First-principles data

compound; space group; case; theory; remark; result; observed
ScAlN2; P4/mmm; -; SCAN; -; theoretical smallest direct gap 1.123 eV; -
BaSrCa2Sb2O; I4mm; (001) biaxial strain, ε = -3.6%; PBEsol0; -; "theoretical smallest direct gap 1.647 eV; energy relative to the unstrained cell 27.87 meV/atom; mean in-plane stress, positive in tension -4.591 GPa"; -
Ca2PbBr6; C2/m; (001) biaxial strain, ε = +1.2%; GW (G0W0 from PBE); -; theoretical smallest direct gap 5.002 eV; -
LiIrS2; P-3m1; -; TASK; -; theoretical smallest direct gap 1.850 eV; -
ScIn3O6; R3; in the unit cell of YIn3O6; DFT-LDA; -; theoretical smallest direct gap 1.909 eV; -
Ca2AuN; R3m; in the unit cell of Sr2AuN; evGW0@r2SCAN; -; theoretical smallest direct gap 1.025 eV; -
B5N2As3; R3m; -; HSE; doubtful; theoretical smallest direct gap 0.442 eV; -
BaPbS2; Pm; -; optB88-vdW; -; theoretical smallest direct gap 1.345 eV; -
Mg2Zn3Te5; I-4m2; +0.75% uniaxial strain along [110]; HSE12s; -; theoretical smallest direct gap 2.513 eV; -
Cd3ZnTe4; Amm2; under uniaxial strain of +1.5% in the [100] direction; PBE0-1/3; -; "theoretical smallest direct gap 2.741 eV; energy relative to the unstrained cell 1.076 meV/atom; uniaxial stress, positive in tension 0.686 GPa"; -
hexagonal LiO; P63/mmc; +1.6% biaxial strain in the (0001) plane, other dimensions held; HSE; -; theoretical smallest direct gap 4.293 eV; unstrained LiO (P63/mmc): optical gap 3.0 eV (powder, 295 K, UV/Vis diffuse reflectance)
YSbO4; Cmmm; -; HSE; -; "theoretical smallest direct gap 3.048 eV; hole mass (harmonic mean over directions) 1.930 m_e"; -
GaAl5N6; P3m1; under uniaxial strain of -1% in the [0001] direction; DD-RSH-CAM; -; theoretical smallest direct gap 5.391 eV; -
ScYO3; R-3; on the lattice of ScInO3; evGW0@PBEsol; -; theoretical smallest direct gap 6.858 eV; -
InAl3AsSb3; Cm; (001) biaxial strain, ε = +3%; M06; -; theoretical smallest direct gap 1.131 eV; -
Ag2CdSiSe3Te; Cm; -; r²SCAN; -; theoretical smallest direct gap 0.729 eV; -
In4SeS3; Cm; -; SCAN+rVV10; doubtful: the cell isn't fully relaxed; theoretical smallest direct gap 0.993 eV; -
Rb2PdAsP; P21/m; +2.4% biaxial strain in the (001) plane; HSE; -; theoretical smallest direct gap 2.056 eV; -
HgPtCl6; C2/m; under uniaxial strain of +1.5% in the [001] direction; r²SCAN; -; theoretical smallest direct gap 1.613 eV; -
AlCl2I; C2/m; -; HSE06+D3; doubtful: it relaxed to a cell whose proportions differ from the given one's by over 8%; theoretical smallest direct gap 5.051 eV; -
Ba2AgP; R3m; -; r²SCAN; -; theoretical smallest direct gap 1.180 eV; -
Rb2ThCl4IBr; Cm; -; HSE; -; theoretical smallest direct gap 5.514 eV; -
α-quartz GeO2; -; -; DD-RSH-CAM; -; theoretical smallest direct gap 8.007 eV; band gap 6.6 eV (hexagonal, quartz type)
Ga5As4Sb; R3m; at 1.5 GPa; r²SCAN; -; theoretical smallest direct gap 0.156 eV; -
Zn2Cd3S2Te3; Imm2; -; r²SCAN; -; theoretical smallest direct gap 1.011 eV; -
InGaN2; R3m; +1% biaxial strain in the (0001) plane; r2SCAN0; -; theoretical smallest direct gap 2.134 eV; In0.5Ga0.5N (alloy, wurtzite, P63mc): band gap 1.75 eV (film, 295 K, optical absorption)
Ba2BiNbO6; C2/m; -; LDA (VWN); -; theoretical smallest direct gap 2.105 eV; Ba2BiNbO6 (double perovskite, R-3): smallest direct gap 3.24 eV (film, UV-vis transmission and reflection)
GeSn2Se2Te; P3m1; -; Hartree-Fock; -; theoretical smallest direct gap 4.326 eV; -
InGa7As8; R3m; -; HSE; -; theoretical smallest direct gap 0.906 eV; -
In2Te5; I4/m; (001) biaxial strain, ε = -4.5%; HSE; -; "theoretical smallest direct gap 1.393 eV; energy relative to the unstrained cell 16.92 meV/atom; mean in-plane stress, positive in tension -2.044 GPa"; -
Ca3BSbO3; P6_3/mmc; -; RS-DDH; -; theoretical smallest direct gap 3.635 eV; -
Lu2Zr2O7 pyrochlore; -; -; HSE; -; theoretical smallest direct gap 4.079 eV; -